copper germanium sulfide [No. 44], uniaxially strained by -2.25% along [010], zero transverse strain by vdW-DF-cx → calculated band gap 0.00 eV; vs measured: unstrained Cu2GeS3 (Cc): band gap = 1.59 eV (exciton photoluminescence)
B1 cadmium selenide, biaxial ε∥ = +1%, (001) plane by HSE12 (remark: doubtful) → calculated band gap 0.75 eV; vs measured: unstrained CdSe (phase not stated): band gap = 1.74 eV (bulk, direct)
InLaS2 [No. 160] by SCAN0 → calculated band gap 2.94 eV
AlInAsSb [R3m] by GGA-PBEsol (remark: doubtful: the gap is so narrow that the bands may be crossed or inverted) → calculated band gap 0.04 eV
Cu3Hg2Ti [No. 164] by mTASK → calculated band gap 0.00 eV
In4Ni3Cu [No. 229] by LDA → calculated band gap 0.00 eV
Cd2MgSTe2 [No. 5] by r²SCAN (remark: doubtful) → calculated band gap 0.86 eV
B6AsP3Sb2 [P1] by HSE06 → calculated band gap 1.26 eV